Simulation summary

Experimentally, unstrained ZnBi (P63mc) has a volume of 33.44 Å³/atom (diffraction). ZnBi [Pbca] (+1.5% biaxial strain in the (001) plane) was studied in PET-MAD-S 1.6 (machine-learned potential), where its V/N equals 27.3 Å^3/atom. CeCuSnH [P-3m1] was studied in GGA-PBE, where its c44 equals 60.43 GPa, its Hill-averaged Poisson ratio equals 0.247, its longitudinal wave speed cL in a polycrystal equals 4.293 km s⁻¹, its speed of sound (shear waves, polycrystal) equals 2.489 km s⁻¹ and its θD from the mean sound velocity equals 314.2 K. Within DFT-LDA, Hf2GeSiO8 [I-4] (remark: doubtful: it includes the strain energy of another functional's geometry) is found to have an enthalpy of formation of -3.29 eV/atom. Cd2ZnS2Se [P3m1] was studied in Stillinger-Weber (force field), where its Hill-averaged shear modulus GH equals 37.76 GPa, its E_VRH equals 95.28 GPa, its c11 equals 120.1 GPa, its c12 equals 42.93 GPa, its c13 equals 37.41 GPa and its c33 equals 124.1 GPa. LiAsF6 [R-3] was studied in r²SCAN, where its CBM effective mass equals 1.18 m_0. Ge2ZrTiO6 [Amm2] was studied in r²SCAN, where its calculated energy gap equals 2.70 eV. Experiment gives unstrained FeAs (MnP type, Pnma) an ordered moment of 0.51 μB (for Fe, double-helix order). MnP-type FeAs [Pnma] (ε_biax = +1.5% in the (100) plane, all other strains zero) was studied in GGA-PBEsol, where its highest spin magnetic moment among all atomic sites equals 1.008 Bohr magnetons, its ΔE vs. the undeformed cell equals 6.354 meV/atom and its mean in-plane normal stress in the tension-positive convention equals 5.177 GPa. In the lab, InP (F-43m) shows a = 5.87 Å (300 K) and a density of 4.787 g/cm³ (300 K). ZB InP was studied in r²SCAN, where its a-axis lattice constant equals 5.903 angstrom, its density equals 4.708 g/cm^3 and its ⟨dNN⟩ equals 2.556 angstrom. Within rev-vdW-DF2, HfZr2VSe8 [P3m1] is found to have an electronic density of states near the Fermi level (within about 0.4 eV) of 0.343 states/eV per atom, a spin polarization around the Fermi energy of 52.36 % and a highest spin magnetic moment among all atomic sites of 1.293 Bohr magnetons. Within GGA-PBEsol, HfTiSnSiO8 [Pmmm] is found to have a density of 6.365 g/cm^3, a ⟨dNN⟩ of 1.941 angstrom, an a-axis lattice constant of 3.013 angstrom, a lattice constant b of 6.580 angstrom, a lattice parameter c of 6.594 angstrom and an average nearest-neighbor distance at the 6-coordinate Ti site of 1.996 angstrom. YBaCuFeO5 [P4mm] was studied in GGA-PBE (remark: doubtful: it includes the strain energy of another functional's geometry), where its enthalpy of formation equals -2.06 eV/atom. Within GGA-PBEsol, MnCo3Ni [R3m] (P = 4 GPa) is found to have an a-axis lattice constant of 2.423 angstrom, a lattice parameter c of 29.82 angstrom, a density of 9.539 g/cm^3, a ⟨dNN⟩ of 2.399 angstrom, a minimum first-shell coordination distance d_min of Co of 2.382 angstrom and a longest Co–neighbour distance in the first coordination sphere of 2.462 angstrom. Within DFT-LDA, Mn2BiAs [P-6m2] is found to have a V/N of 17.9 Å^3/atom. Within GW (G₀W₀@PBE), ZrPCl [P3m1] (-2.4% biaxial strain in the (0001) plane) is found to have a calculated direct gap Eg,dir of 2.200 eV. When C (Fd-3m) is measured, the highest zone-centre phonon is 1332 cm⁻¹ (diamond, single crystal, T2g, Raman). C [Fd-3m] was studied in GGA-PBE (remark: without LO-TO splitting), where its highest-frequency Γ mode without LO–TO splitting equals 1291 cm⁻¹. Pd3Cu [I4/mmm] was studied in GGA-PBEsol, where its frequency of the lowest Γ-point optical mode (negative values denote imaginary frequencies) equals 129.3 cm⁻¹. Within GGA-PBE, ordered CdS0.5Te0.5 [R-3m] is found to have a V/N of 24.3 Å^3/atom. Within GGA-PBEsol, cubic PbTiO3 [Pm-3m] is found to have a calculated energy gap of 1.53 eV. ordered Ge0.5Sn0.5O2 [Cmmm] was studied in GGA-PBEsol (remark: without LO-TO splitting), where its highest-frequency Γ mode without LO–TO splitting equals 773 cm⁻¹. Within PET-OMat-S (machine-learned potential), rutile MnO2 (ε_biax = -1.5% in the (001) plane, all other strains zero) is found to have a ΔE vs. the undeformed cell of 5.905 meV/atom and a mean in-plane normal stress in the tension-positive convention of -6.760 GPa. Within GGA-PBEsol, RuNbN2 [P4/mmm] is found to have an electronic density of states near the Fermi level (within about 0.2 eV) of 0.553 states/eV per atom and a ⟨vF⟩ of 3.939 10⁵ m/s. Li2HOCl [Pnma] was studied in GGA-PBEsol, where its a-axis lattice constant equals 9.648 angstrom, its lattice constant b equals 5.410 angstrom, its lattice parameter c equals 5.544 angstrom, its density equals 1.523 g/cm^3, its ⟨dNN⟩ equals 1.612 angstrom and its minimum first-shell coordination distance d_min of Li equals 1.921 angstrom. ordered Ga0.5Al0.5N [R3m] was studied in AM05, where its V/N equals 11.0 Å^3/atom. Within GGA-PBE, K2TaNbO6 [P4mm] (+1% (001) biaxial strain) is found to have a ΔE vs. the undeformed cell of 2.785 meV/atom and a mean in-plane normal stress in the tension-positive convention of 3.551 GPa.